rev-vdW-DF2 predicts that Na2TaBiO6 in No. 146 (under biaxial strain of -1.6% in the (0001) plane) has a volume of 12.4 Å³/atom.
PBEsol predicts that Ga3Al2As3P2 in No. 8 (shear strain of +1.5% between the [001] and [010] directions) has an energy relative to the unstrained cell of 0.870 meV/atom and a shear stress of 0.857 GPa.
In experiments on unstrained Ir (Fm-3m), the volume is 14.15 Å³/atom (diffraction). LDA predicts that fcc Ir in Fm-3m (-0.8% biaxial strain in the (111) plane) has a volume of 13.7 Å³/atom.
optB88-vdW gives ZnSn3O4 in No. 25 (remark: doubtful: it includes the strain energy of another functional's geometry) an energy of formation of -1.43 eV/atom.